DFT results

crystal & space group & system & observed & theory & remark & result \\
\hline
Ta$_{2}$CN & P3m1 & - & - & r²SCAN & - & mean density of states in a window of roughly ±0.2 eV centred on E$_{F}$ 0.535 states/eV per atom; average v$_{F}$ 3.646 10⁵ m/s; isotropically averaged Drude plasma energy 4.407 eV; bare in-plane plasma frequency ω$_{p}$,ab 4.026 eV; ħω_p,c 5.084 eV; direction-averaged ρλ 11.76 10⁻¹⁶ Ω m² \\
Cu$_{3}$AsS$_{4}$ & Pmn2$_{1}$ & - & volume = 18.27 Å³/atom (diffraction) & r²SCAN & - & atomic volume 18 Å³/atom \\
chalcopyrite CdSnAs$_{2}$ & - & +1.6% biaxial strain in the (110) plane & - & r²SCAN & - & lowest optical phonon frequency at Γ (imaginary shown as negative) 46.32 cm^-1 \\
GaAlS$_{2}$Se & Cm & +0.5% biaxial strain in the (100) plane & - & PET-OMAD-S (machine-learned potential) & - & lowest optical phonon frequency at Γ (imaginary shown as negative) 77.85 cm^-1 \\
NiWF$_{6}$ & R$\bar{3}$ & - & - & PBEsol0 & - & calculated lowest direct bandgap 2.793 eV; largest single-site spin moment (m$_{max}$) 1.777 Bohr magnetons \\
Ta3Nb5Mo4 & I4/mmm & - & - & GGA-PBEsol & - & mean density of states in a window of roughly ±0.4 eV centred on E$_{F}$ 0.935 states/eV per atom; highest zone-center phonon frequency of the computed cell 249.8 cm^-1; mixing energy relative to Ta$_{2}$Mo and Nb$_{2}$Mo in the P4/mmm structure 3.021 meV per atom \\
Hg$_{3}$STe$_{2}$ & Imm2 & - & - & BEEF-vdW & - & lowest optical phonon frequency at Γ (imaginary shown as negative) 12.99 cm^-1 \\
Zn$_{4}$S$_{2}$SeTe & Pm & -0.8% uniaxial strain along [100] & - & WC & - & calculated lowest direct bandgap 0.857 eV \\
Sc$_{2}$ZnHfO$_{6}$ & R3 & - & - & HLE16 & doubtful & effective mass of electrons 3.79 m_0 \\
Mg$_{2}$CdZnSe$_{4}$ & P$\bar{4}$m2 & - & - & r²SCAN+D4 & - & lowest optical phonon frequency at Γ (imaginary shown as negative) 42.95 cm^-1; ⟨ε$_{∞}$⟩ 5.207; zero-frequency electronic refractive index (directional average) 2.282; birefringence (n$_{e}$ − n$_{o}$) -0.019 \\
Ga$_{2}$AlAs$_{3}$ & P6$_{3}$mc & - & - & WC & - & calculated lowest direct bandgap 0.776 eV \\
RbKS$_{5}$ & Cm & - & - & r²SCAN & - & atomic volume 31 Å³/atom \\
Eu$_{3}$CaMg$_{2}$ & P4/mmm & - & - & GGA-PBEsol & - & cell length a 3.907 angstrom; c lattice constant 13.27 angstrom; ρ$_{calc}$ 4.464 g/cm^3; mean nearest-neighbour (NN) spacing 3.476 angstrom; Eu–neighbour distance averaged over the 8 closest atoms 3.547 angstrom \\
LiNbRhGa & F$\bar{4}$3m & - & - & WC & - & effective mass of electrons 0.27 m_0 \\
AgNi$_{4}$Sn & F$\bar{4}$3m & - & - & PBEsol+DMFT & - & largest lasting magnetic moment of any d shell in the paramagnetic regime 0.181 Bohr magnetons; largest instantaneous d-shell moment m$_{inst}$ 1.001 Bohr magnetons; mass enhancement m*/m 1.778 \\
SrCaLaTaO$_{6}$ & Cm & - & - & GGA-PBEsol & - & effective mass of electrons 0.84 m_0 \\
NaBaSF & P4/nmm & +3.6% uniaxial strain along [001] & - & MACE-MPA-0 (machine-learned potential) & - & E(ε) − E(0) 4.576 meV per atom; longitudinal stress in uniaxial tension (+) or compression (−) 1.800 GPa \\
Zn3TeS2 & I212121 & +3% biaxial strain in the (001) plane & - & MACE-MPA-0 (machine-learned potential) & - & E(ε) − E(0) 9.272 meV per atom; direction-averaged in-plane stress σ$_{ip}$ (positive for tension) 2.312 GPa \\
orthorhombic WO$_{3}$ & Pbcn & at 12 GPa & - & r²SCAN & - & lowest optical phonon frequency at Γ (imaginary shown as negative) -119.3 cm^-1 \\
Cd$_{2}$Hg$_{3}$STe$_{4}$ & Cm & -2.4% uniaxial strain along [010] & - & PET-MAD-S 1.6+D3(BJ) (machine-learned potential) & - & lowest optical phonon frequency at Γ (imaginary shown as negative) 20.31 cm^-1 \\
SrInAlGe$_{2}$ & P3m1 & - & - & WC & - & ΔH$_{f}$ -0.3 eV atom⁻¹ \\
Hf$_{2}$Co & I4/mcm & - & - & HSE & - & incompressibility 140 GPa \\
Au$_{2}$MnGeS$_{4}$ & I$\bar{4}$ & - & - & PET-OMat-S (machine-learned potential) & - & ΔH$_{f}$ -0.2 eV atom⁻¹ \\
K$_{2}$PbI$_{4}$ & C2/m & - & - & GGA-PBEsol & - & incompressibility 12 GPa \\
Y$_{6}$Co$_{4}$NiPd & I4/mmm & +2.4% uniaxial strain along [100], other dimensions held & - & r²SCAN+rVV10 & - & net spin moment 0.2 μB per atom \\
CoGe$_{2}$ & Fm$\bar{3}$m & - & CoGe2 (phase not stated): resistivity = 35 μΩ cm & GGA-PBEsol & - & room-temperature resistivity 18 micro-ohm cm \\
Ge$_{2}$Sn$_{3}$ & R3m & - & - & GFN1-xTB (tight binding) & - & lowest optical phonon frequency at Γ (imaginary shown as negative) 20.22 cm^-1 \\
FrAgF$_{5}$ & C2/m & -1% biaxial strain in the (010) plane & - & GGA-PBEsol & - & lowest optical phonon frequency at Γ (imaginary shown as negative) 42.91 cm^-1 \\
IrRh & P4/mmm & - & - & vdW-DF & - & atomic volume 15 Å³/atom \\
Pb$_{5}$CdSe$_{6}$ & C2/m & - & - & LDA & - & calculated lowest direct bandgap 0.670 eV \\
K$_{3}$Bi$_{3}$TeS$_{2}$Se$_{3}$ & Cm & - & - & DD-r²SCANH & - & calculated energy band gap 2.0 eV \\
Cu$_{3}$Co & R$\bar{3}$m & - & - & vdW-DF-C09 & - & mean density of states in a window of roughly ±0.2 eV centred on E$_{F}$ 0.818 states/eV per atom; average v$_{F}$ 3.280 10⁵ m/s; DOS spin polarization near E$_{F}$ -55.46 %; largest single-site spin moment (m$_{max}$) 1.402 Bohr magnetons \\